| Compound | Space group | Case | Method | Calculated band gap [eV] | measured |
|---|---|---|---|---|---|
| GaAl3N4 (gallium aluminum nitride) | P-4m2 | (110) biaxial strain, ε = -3.6% | DFT (PBEsol) | 2.91 | Al0.75Ga0.25N (alloy, wurtzite, P63mc): band gap 5.25 eV (film, 300 K, deep-UV photoluminescence) |